Computed values

Calculations on AlGaN₂ [R-3m] with rev-vdW-DF2 yield a volume of 9.1 Å³ per atom.
Calculations on YSc2GaN4 [I-4m2] with PBEsol yield a volume of 11.7 Å³ per atom.
With PBE, we obtain for CuInO2 [P3m1] a volume of 14.4 Å³ per atom. Experiment gives CuInO2 (R-3m) a volume of 13.60 Å³/atom (diffraction).
With PET-OMat-S (machine-learned potential), we obtain for ZrCo6Ge4Si2 [P-6m2] a volume of 12.9 Å³ per atom.
With PBE, we obtain for GeNiPt [Pm] (biaxially strained by +0.8% in the (010) plane) a volume of 14.5 Å³ per atom.
Calculations on A15 AlNb₃ [Pm-3n] (biaxially strained by -0.5% in the (110) plane) with PBEsol yield a volume of 17.0 Å³ per atom.
Calculations on OZn [P4/mmm] with rev-vdW-DF2 (remark: doubtful) yield a volume of 14.4 Å³ per atom. Experimentally, OZn (P63mc) has a volume of 11.90 Å³/atom (293 K, diffraction).
With PBEsol, we obtain for Hg₃SSe₂ [Imm2] a volume of 27.8 Å³ per atom.
With MACE-MPA-0 (machine-learned potential), we obtain for wurtzite AsGa [P6₃mc] a volume of 23.7 Å³ per atom. As measured, AsGa (F-43m) has a volume of 22.59 Å³/atom (diffraction).
Calculations on β-AgI [P63mc] with PW91 yield a volume of 36.2 Å³ per atom. As measured, it has a volume of 34.03 Å³/atom (diffraction).
Calculations on Au₅Bi [R32] with PW91 yield a volume of 19.7 Å³ per atom.
With PET-MAD-S 1.6 (machine-learned potential), we obtain for Hf₃O₈Zr [P-4m2] a volume of 11.2 Å³ per atom.
With PBE+D3(BJ), we obtain for tetragonal OSn (biaxially strained by -1.6% in the (100) plane) a volume of 17.2 Å³ per atom. Measurements on unstrained OSn (P4/nmm) find a volume of 17.48 Å³/atom (diffraction).
With PBEsol+D3(BJ), we obtain for Ca3CS [Pm-3m] a volume of 21.8 Å³ per atom.
With r2SCAN, we obtain for AlAsIn₂P₂ [P3m1] a volume of 24.7 Å³ per atom.
Calculations on CSZr₂ MAX phase with r2SCAN yield a volume of 15.5 Å³ per atom. When it is measured, the volume is 15.12 Å³/atom (diffraction).